| formula | symmetry | system | theory | remark | result | experimental value |
|---|---|---|---|---|---|---|
| Au$_{3}$Ca$_{5}$ | I4/mcm | - | PBE | - | density 5.80 g/cm³; energy above competing phases -3 meV/atom; cohesive energy 3.03 eV/atom; states at Fermi level 0.59 per eV per atom | - |
| tetragonal SiS2 | I-42d | neutral Si vacancy, Si-rich | r2SCAN | - | formation energy 4.48 eV | - |
| Zr3AuN2 | Cmcm | (150) facet | r2SCAN | - | surface energy 1.70 J/m² | - |
| O$_{8}$RhScV$_{2}$ | C2/m | - | r2SCAN | - | density 4.21 g/cm³; energy above competing phases 2 meV/atom; cohesive energy 5.95 eV/atom | - |
| 4H polytype of SiC containing 10^18.8 Al atoms/cm³ and 10^17.2 Sn atoms/cm³ as dopants after growth at 1950 °C in a 10^−1 bar hydrogen ambient with anion share 0.4 | - | - | VASP (PBEsol) | hydrogen from H2 or its compound with the anion, whichever gives it the lower chemical potential | log10 of the holes per cm³ 18.08; log10 of the compensating charge per cm³ 14.84; supersaturation 0.305 eV | - |
| CsIr | Cmcm | - | PBE | - | volume 37.0 Å³ per atom | - |
| (001) LaPt surface | Pmma | - | r2SCAN+rVV10 | - | surface energy 0.91 J/m² | - |
| strained Cu/Ni$_{3}$/Co$_{1}$/Re$_{1}$/Zn$_{1}$ stack (ε = +2%) | - | - | PBEsol | - | strain energy of magnet and cap 1.84 J/m² | - |
| Cs2PdBr4 | P4/mmm | (001) surface | r2SCAN+rVV10 | - | surface energy 0.27 J/m² | - |
| (001) CrN$_{3}$Th$_{2}$ surface | Immm | - | r2SCAN | - | work function 1.97 eV | - |
| N$_{2}$TiV | R-3m | no spin | r2SCAN | - | formation energy -1.56 eV per atom | - |
| BP, doped with 10^18.95 cm⁻³ Be, grown at 1100 °C with anion share 0.24 | - | - | HSE (25% exact exchange, 33% in cubic BN) defect energies in mass action | in holes, at the solubility limit | log10 of the doping limit per cm³ 18.84 | - |
| (210) CsCl-type AlIr surface | - | - | r2SCAN | - | surface energy 2.38 J/m² | - |
| AlCaN$_{3}$Si | Cc | - | r2SCAN | - | formation energy -1.53 eV per atom | - |
| CaN$_{2}$Si | P2$_{1}$2$_{1}$2$_{1}$ | - | PBEsol | - | calculated least direct gap 4.10 eV | CaN2Si (orthorhombic, Pbca): optical gap 4.16 eV (powder, diffuse reflection spectrum) |
| zircon-type O$_{4}$PSc | I4$_{1}$/amd | - | r2SCAN | - | electron self-trapping energy 0.70 eV; depth of the self-trapped electron's level 1.55 eV | - |
| InP:C ([C] = 4×10¹³ cm⁻³, ε = +0.6%) | - | - | effective-mass theory with HSE06 parameters | - | rms radius 2.78 nm | - |
| SnO grown at 450 °C (anion share 0) with Na at a doping level of 10^17 cm⁻³ | - | - | HSE (33% exact exchange) with charged-cell correction | - | acceptor level 0.0606 eV | - |
| CuGeLa$_{3}$Se$_{7}$ | P6$_{3}$ | - | r2SCAN | - | shear modulus 29 GPa; Young's modulus 73 GPa | - |
| (10-14) BaCu$_{2}$Ga surface | R-3m | - | PBE | - | surface energy 0.68 J/m² | - |
| (110) Ca$_{4}$H$_{12}$Rh$_{3}$ surface | Im-3m | another cut | r2SCAN+rVV10 | - | surface energy 1.07 J/m² | - |
| cubic perovskite CaCsF$_{3}$ | - | - | r2SCAN+rVV10 | - | density 4.22 g/cm³; energy above competing phases -12 meV/atom; cohesive energy 4.92 eV/atom | - |
| Al$_{3}$CoNi$_{2}$ | P-3m1 | - | r2SCAN | - | largest atomic moment 1.16 μB; magnetisation 0.00 T; size of the spin polarisation at Fermi level 0.0 %; lead of parallel spins over the best other order -18 meV per magnetic atom | - |
| AlNaSi | P4/nmm | - | PBE | - | volume 21.0 Å³ per atom | volume 21.03 Å³/atom (diffraction) |
| GaAs:Ge ([Ge] = 1×10¹³ cm⁻³, ε = +0.44%) | - | - | VASP (r2SCAN) | - | binding energy 26.4 meV; rms radius 3.65 nm; freeze-out temperature 34.6 K | - |
| PbMo6S8 | R-3 | compare: mixture | LDA against the same mixture | - | energy in LDA above the mixture of its competing phases 16 meV per atom | - |
| PtIn2 | Fm-3m | (110) surface | PBE | - | surface energy 0.79 J/m² | - |
| InK$_{2}$O$_{4}$Y | P2/m | - | HSE06 | - | calculated band gap 4.14 eV | - |
| HoRhSi$_{3}$ | I4mm | - | r2SCAN | 4f levels left out | calculated band gap 0.00 eV | - |
| (100) BRh$_{2}$ surface | I4/mcm | - | PBE | perhaps lowered by a distortion | surface energy 1.69 J/m² | - |
| FePW | Pnma | - | r2SCAN | the magnetic order is undecided | net magnetic moment 0.00 μB per atom | - |
| AgNaO$_{2}$ | C2/m | - | r2SCAN | - | formation energy -0.79 eV per atom | - |